Calculated properties

r2SCANh run on monoclinic In2O7V2 (#12) finished: largest atomic moment = 0.77 μB, magnetisation = 0.16 T
DFT (r2SCAN) run on orthorhombic Ga4Sm3 (#71) (remark: 4f moments left out; the magnetic order is undecided) finished: largest atomic moment = 0.13 μB, magnetisation = 0.05 T, size of the spin polarisation at Fermi level = 24 %
r2SCAN+U run on dolomite-type B2MnO6Sn finished: largest atomic moment = 4.33 μB, magnetisation = 0.00 T, lead of parallel spins over the best other order = -1 meV per magnetic atom; vs observed: saturation moment per atom = 0.502 μB (powder, in a saturating field, 1.8 K, saturation magnetization in fields up to 14 T)
DFT (r2SCAN) run on orthorhombic InMgY3 (#63) (remark: the magnetic order is undecided) finished: largest atomic moment = 0.34 μB, magnetisation = 0.10 T, size of the spin polarisation at Fermi level = 3 %, lead of parallel spins over the best other order = 5 meV per magnetic atom
r2SCANh run on Mg18Zn8TiO27 (R-3m) (remark: the magnetic order is undecided) finished: largest atomic moment = 1.34 μB, magnetisation = 0.05 T
hybrid DFT (HSE06) run on tetragonal lithium vanadyl silicate (#129) (remark: the magnetic order is undecided) finished: largest atomic moment = 0.70 μB, magnetisation = 0.00 T, lead of parallel spins over the best other order = -1 meV per magnetic atom; vs observed: ordered moment = 0.63 μB (for V, at 1.44 K, by neutron diffraction, on a powder)
DFT (r2SCAN) run on tetragonal Co5Sc4Ti (#123) finished: largest atomic moment = 1.25 μB, magnetisation = 0.13 T, size of the spin polarisation at Fermi level = 36 %
hybrid DFT (HSE06) run on triclinic Ca16F7N8O (#2) (remark: the magnetic order is undecided) finished: largest atomic moment = 0.41 μB, magnetisation = 0.02 T, lead of parallel spins over the best other order = 0.0 meV per magnetic atom